Formula, Symmetry, experimental value, Theory, Remark, Result
ordered In0.75Al0.25P, Pmm2, "In0.75Al0.25P (alloy, P63mc): band gap 2.05 eV (nanostructure, 300 K, cathodoluminescence)", HISS, -, computed band gap 2.44 eV
B1 ScN, -, "ScN (Fm-3m): highest zone-centre phonon 340.7 cm⁻¹ (film, spectroscopic ellipsometry)", DFT-PBEsol, without LO-TO splitting, maximum zone-center phonon frequency (no LO-TO splitting) 305 cm^-1
CaMgZn2In, I-4m2, -, PET-MAD-S 1.6 (machine-learned potential), -, softest optical mode frequency at q = 0 (negative if unstable) 98.25 cm^-1
Nb4Au, C2/m, -, hybrid DFT (HSE06), -, mean atomic volume 17.6 Å^3/atom